According to r2SCAN+U, CaNi₂Fe(PO₄)₃ [No. 74] has a splitting between the top valence band and the next same-spin band of 0.00 eV.
According to DFT (r2SCAN), Sc₄SiPTe₂ [No. 10] has a principal EFG component Vzz at the Si site of -0.26 ×10²¹ V/m², a Si-site field-gradient asymmetry parameter of 0.77, a principal EFG component Vzz at the P site of -0.09 ×10²¹ V/m² and a P-site field-gradient asymmetry parameter of 0.46.
According to r2SCAN+U, Cr₂(SO₄)₃ [No. 14] has an average volume per atom of 12 Å^3/atom. In the lab, Cr2(SO4)3 (R-3) shows a volume of 12.30 Å³/atom (diffraction).
According to DFT (r2SCAN), NbFeP₂ [No. 62] has an average net Bader charge per Nb atom of 1.35 e, an average net Bader charge per Fe atom of 0.41 e and an average net Bader charge per P atom of -0.88 e.
According to r2SCAN+U, CaMgMnCl₆ [No. 102] has a calculated minimum direct band gap of 4.83 eV.
According to r2SCAN+rVV10, ZnC₂S₂O₆F₆ [No. 148] has an in-plane (ab) electron effective mass of 1.1 m0.
At the DFT (r2SCAN) level, NiAs-type PtSn shows a 400–700 nm absorption cross section per volume of a sphere in water in the small-particle limit of 17 μm²/μm³ and a 700–1350 nm absorption cross section per volume of a sphere in water in the small-particle limit of 7.5 μm²/μm³.
At the DFT (r2SCAN) level, Mg₄CoZn [No. 140] shows a Co 3d partial density of states at the Fermi level per eV per Co atom of 0.84 and a Zn 3d partial density of states at the Fermi level per eV per Zn atom of 0.005.
At the r2SCAN+rVV10 level, Cs₃Sc₃PaSe₈ [No. 166] shows an average Bader volume of Cs of 36.7 Å³, an average Bader volume of Sc of 11.0 Å³, an average Bader volume of Pa of 21.1 Å³ and an average Bader volume of Se of 36.2 Å³.
According to DFT (r2SCAN), BaGaB₄O₈(OH)·H₂O [No. 2] has a modulus of rigidity of 24.3 GPa, a Young's modulus of elasticity of 64.3 GPa, a Poisson's coefficient ν of 0.32, a crystallographic density Dx of 3.35 g cm⁻³, a bulk modulus B of 57.6 GPa and a universal anisotropy index A^U of 3.1.
At the DFT (r2SCAN) level, RuPd₇ [No. 225] shows a formation energy from the elements of 0.1 eV atom⁻¹.
According to DFT (r2SCAN), HfNb₂Mo [No. 123] has an average net Bader charge per Hf atom of 0.64 e, an average net Bader charge per Nb atom of 0.00 e and an average net Bader charge per Mo atom of -0.64 e.
According to DFT (r2SCAN), Ba₃Ga₄Sn₄ [No. 71] has a g(EF) of 0.33 per eV per atom.
According to DFT (r2SCAN), Sr2MgTaO6 [Fm-3m] has a magnetic moment per atom of 0.1 μB/atom.
According to DFT (r2SCAN), VSi₂ [No. 139] has an average volume per atom of 13 Å^3/atom. Experimentally, VSi2 (P6422) has a volume of 12.82 Å³/atom (diffraction).
According to r2SCAN+rVV10, CrPS₄ [No. 12] has an electron mass parallel to the c-axis of 0.98 m0, an effective electron mass in the b direction of 1.5 m0 and an effective mass of electrons normal to the (100) plane of 4.7 m0.
At the DFT (r2SCAN) level, ScAu₂Ga [No. 194] shows an elastic tensor component C11 of 192 GPa, an elastic tensor component C12 of 108 GPa, an elastic tensor component C13 of 76.7 GPa, an elastic tensor component C33 of 208 GPa and an elastic tensor component C44 of 40.9 GPa.
At the DFT (r2SCAN) level, NbW₃Mo₈ [No. 65] shows an electronic density of states N(EF) with SO coupling of 0.46 per eV per atom.
At the r2SCAN+rVV10 level, PtGeTe₄ [No. 12] shows a Pt 5d partial density of states at the Fermi level per eV per Pt atom of 0.21, a Ge 4s partial density of states at the Fermi level per eV per Ge atom of 0.17, a Ge 4p partial density of states at the Fermi level per eV per Ge atom of 0.10, a Te 5s partial density of states at the Fermi level per eV per Te atom of 0.020 and a Te 5p partial density of states at the Fermi level per eV per Te atom of 0.36.
At the DFT (r2SCAN) level, Sc2Hf4C3S3 [C2/c] shows a ρλ figure of merit along the worst transport axis of 133 ×10⁻¹⁶ Ω m².
According to DFT (r2SCAN), MnPdCu₆ [No. 187] has a magnetic moment per atom of 0.5 μB/atom.
According to r2SCAN + spin-orbit coupling, HgZr₄S₈ [No. 166] has a valence-band spin splitting of 0.00 meV, a k-linear spin-splitting coefficient of the valence band of 0.00 eV Å, a magnitude of the conduction-band spin splitting of 0.00 meV and a conduction-band spin-splitting constant α of 0.00 eV Å.
At the hybrid DFT (HSE06) level, MgCd₄Te₅ [No. 160] shows a calculated minimum direct band gap of 1.78 eV, a calculated E_gap with SO coupling of 1.48 eV and a calculated SOC-corrected minimum direct gap of 1.48 eV.
At the DFT (r2SCAN) level, SrZrRh [No. 129] shows a closest Zr–Rh contact distance of 2.67 Å and a closest Sr–Rh contact distance of 3.50 Å.